Formula & Space group & System & Method & Remark & Result & expt. \\
\hline
Fe$_{6}$PtNi$_{5}$ & Cmmm & - & optPBE-vdW & - & mean density of states in a window of roughly ±0.4 eV centred on E$_{F}$ 0.837 states/eV per atom; spin polarization around the Fermi energy -37.03 %; max. atomic spin moment m$_{s}$ 2.680 μB & - \\
Mg3Sc4Cu & P4/mmm & (110) surface, 6.9 Å film & r²SCAN+D3(BJ) & doubtful: it includes the strain energy of another functional's geometry & surface energy γ 1.39 J/m² & - \\
La5AgPb3 & P63/mcm & - & DFT-PBEsol & - & elastic tensor component C$_{33}$ 62.83 GPa; elastic tensor component C$_{44}$ 22.28 GPa; Poisson's ratio (Voigt–Reuss–Hill average) 0.301; polycrystalline longitudinal elastic wave velocity v$_{l}$ 3.106 km s⁻¹; isotropic aggregate V$_{S}$ 1.656 km s⁻¹; Debye temperature from elastic constants 175.3 K & Debye temperature = 158.3 K (single crystal, calorimetric, T^3 term of the specific heat) \\
LaAg2Al2 & I4/mmm & - & DFT-HSE06 & - & mean density of states in a window of roughly ±0.4 eV centred on E$_{F}$ 0.495 states/eV per atom & - \\
Nb$_{6}$VPt & I4/mmm & neutral Nb on the Pt site, 32-atom cell & r²SCAN-L & - & mean density of states in a window of roughly ±0.4 eV centred on E$_{F}$ 1.046 states/eV per atom & - \\
MoAl$_{5}$ & R32 & - & DFT-PBEsol & - & mean density of states in a window of roughly ±0.4 eV centred on E$_{F}$ 0.264 states/eV per atom & - \\
Mn$_{4}$Co$_{3}$Ni & I4/mmm & (100) slab, 10.0 Å film & DFT-PBEsol & - & magnetic moment per atom 2.02 μB per atom & - \\
Y$_{4}$Hf$_{2}$As$_{5}$P & Cm & - & BEEF-vdW & doubtful: it includes the strain energy of another functional's geometry & ΔH$_{f}$ -1.35 eV per atom & - \\
elemental phosphorus & - & substitutional Te in a sheet, 1 in 48 & DFT-HSE06 & doubtful & vacuum work function 4.40 eV & - \\
MgZn$_{2}$Ga$_{2}$O$_{6}$ & Cm & - & DFT-PBEsol & - & cell volume per atom 11.1 Å³/atom & - \\
D024 TiPt$_{3}$ & - & (0001) slab, 6.7 Å film & DFT-r2SCAN & - & vacuum work function 5.23 eV & TiPt3 (Pm-3m): work function = 5.02 eV (single crystal, (111) face, ultraviolet photoelectron spectroscopy) \\
TaWS$_{3}$Se & Cm & - & r²SCAN+D3(BJ) & - & mean density of states in a window of roughly ±0.2 eV centred on E$_{F}$ 0.440 states/eV per atom & - \\
PtSeTe & P21/m & - & PET-OMAD-S (machine-learned potential) & - & cell volume per atom 22.3 Å³/atom & - \\
Ni5Ge & Cmme & (110) surface, 6.0 Å film & BEEF-vdW & - & vacuum work function 5.14 eV & - \\
iron monoboride & Cmcm & Be replacing Fe, 1 in 12 & DFT-r2SCAN & - & mean density of states in a window of roughly ±0.4 eV centred on E$_{F}$ 0.459 states/eV per atom; spin polarization around the Fermi energy -43.03 %; total magnetic moment per cell 19.75 μB; max. atomic spin moment m$_{s}$ 2.018 μB & - \\
α-molybdic oxide & - & Fe replacing Mo, 6.25% Fe & r²SCAN+rVV10 & doubtful: the cells may differ in a second way, such as a distortion that only some of them made, so their differences needn't come from the stated change & unit-cell parameter a 13.83 Å; lattice constant b 3.687 Å; lattice parameter c 3.914 Å; average bond length at the dopant site (4 nearest neighbors) 1.866 Å; volume change per atom 0.926 % & - \\
CrZnSF5 & P1 & neutral Cr-on-Zn antisite (3-fold site), 32-atom cell & HISS & - & calculated largest eigenvalue gap in the neighborhood of the Fermi level 2.519 eV; calculated HOMO-LUMO gap 2.519 eV; total magnetic moment per cell 14 μB; max. atomic spin moment m$_{s}$ 2.732 μB & - \\
purple plague (AuAl2) & Fm-3m & (311) surface, 12.7 Å film & PET-OMat-S (machine-learned potential) & - & surface energy γ 1.29 J/m² & - \\
alpha-Ta2C & P-3m1 & Ir substituting for Ta, 16.7% Ir & DFT (LDA) & - & mean density of states in a window of roughly ±0.4 eV centred on E$_{F}$ 0.463 states/eV per atom & - \\
Mg2Sc2Ag3 & R-3m & - & DFT-r2SCAN & - & ΔH$_{f}$ -0.17 eV per atom & - \\
V$_{2}$SnO$_{6}$ & P$\bar{3}$1m & (11$\bar{2}$0) slab, 9.7 Å film & DFT-PBEsol & - & vacuum work function 5.45 eV & - \\
Fe$_{3}$AlGe & R$\bar{3}$m & (10$\bar{1}$1) slab, 8.4 Å film & DFT-HSE06 & - & calculated energy gap 0.00 eV & - \\
In$_{7}$P$_{5}$Sb$_{2}$ & R3m & neutral In vacancy (site 2 of 7), 42-atom cell, from the pure elements & MACE-MPA-0 (machine-learned potential) & - & formation enthalpy 3.10 eV & - \\
ordered Ba$_{0.5}$Ca$_{0.5}$O & Pnma & - & DFT-r2SCAN & - & unit-cell parameter a 6.256 Å; lattice constant b 3.713 Å; lattice parameter c 12.13 Å & - \\
HfSTe & P3m1 & - & r²SCAN+D3(BJ) & - & cell volume per atom 26.5 Å³/atom & - \\
Ti9FeAu17 & I4mm & - & DFT-HSE06 & - & mean density of states in a window of roughly ±0.4 eV centred on E$_{F}$ 0.290 states/eV per atom & - \\
InAlAsSb & R3m & - & DFT-r2SCAN & - & unit-cell parameter a 4.347 Å; lattice parameter c 21.19 Å & - \\
Hf$_{2}$Zr$_{2}$SnS$_{10}$ & C2/m & 2D slab, 1 layer & rVV10 & - & IP 6.64 eV & - \\
ordered Cd$_{0.8}$Zn$_{0.2}$O & R3m & Cu replacing Zn, 1 in 4 & DFT-HSE06 & - & substitution energy 2.19 eV & - \\
Y$_{3}$AuZn$_{2}$ & P4/mmm & - & PET-OMat-S (machine-learned potential) & - & K$_{0}$ 64 GPa & - \\
CdIn$_{2}$GeAs$_{4}$ & I$\bar{4}$2m & (100) slab, 6.0 Å film & DFT-PBEsol & - & surface energy γ 0.77 J/m² & - \\
1T-platinum(IV) selenide & - & 2D slab, 2 layers & rev-vdW-DF2 & - & electron affinity χ 4.86 eV & - \\